With r2SCAN meta-GGA, we obtain for orthorhombic As2CO5 [No. 44] a theoretical lowest direct bandgap of 1.161 eV. With HSE06 hybrid DFT, we obtain for a sheet of ZrSeTe (remark: doubtful) a valence band maximum below the vacuum level of 5.96 eV. Calculations on trigonal Al10NbW [No. 149] with RPBE (remark: doubtful) yield an electronic density of states near the Fermi level (within about 0.4 eV) of 0.293 states/eV per atom. With GGA-PBE, we obtain for orthorhombic AlCo2Ho2Mn [No. 38] a ΔH_f of -0.25 eV atom⁻¹. With DFT-LDA, we obtain for cubic CuGaMn6N2 [No. 225] an atomic volume of 9.9 Å^3/atom. Calculations on Mn3NiGe2O8 [Imma] with PBE+U yield a maximum local spin moment of 4.620 μ_B. Calculations on tetragonal CrN2Zr [No. 123] with GGA-PBEsol yield a bulk modulus B_0 of 246 GPa. Calculations on tetragonal AuBi [No. 123] with GGA-PBE yield an electronic density of states near the Fermi level (within about 0.4 eV) of 0.423 states/eV per atom, a directionally averaged bare plasma frequency of 8.614 eV, an intraband plasma energy for polarisation parallel to the basal plane of 8.651 eV, an ω_p ∥ c of 8.540 eV, an orientation-averaged ρλ product of 8.719 10⁻¹⁶ Ω m² and a ρ_0λ within the basal plane of 8.604 10⁻¹⁶ Ω m². With TPSS, we obtain for orthorhombic Mg5S4Se [No. 44] (remark: doubtful: it includes the strain energy of another functional's geometry) a ΔH_f of -1.46 eV atom⁻¹. Calculations on zinc blende gallium nitride [No. 216] with PET-MAD-S 1.6 (machine-learned potential) yield an empirical-model Hv of 16.64 GPa, a polycrystalline longitudinal sound velocity of 7.418 km/s, a transverse wave speed c_T in a polycrystalline solid of 4.246 km/s and a θ_D from the mean sound velocity of 624.6 K. As measured, it has a Knoop hardness of 1830 kgf/mm², or 17.95 GPa (zincblende). As measured, GaN (P63mc) has a transverse speed of sound of 4.444 km/s (single crystal, average of measured single-crystal elastic constants) and a Debye temperature of 600 K (298 K). As measured, GaN (wurtzite, P63mc) has a longitudinal speed of sound of 8 km/s. Calculations on MnP-type NiSi [Pnma] (+2.4% uniaxial strain along [001]) with DFT-LDA yield an atomic volume of 11.7 Å^3/atom. Experiment gives unstrained NiSi (Pnma) a volume of 12.10 Å³/atom (diffraction). Calculations on monoclinic hafnium tetrachloride (HfCl4) [No. 13] (+1.5% biaxial strain in the (001) plane) with PBE+D3(BJ) yield a longest Cl–X distance (X = first-shell neighbor) of 2.651 angstrom and a strain component in the direction normal to (001) of -0.751 %.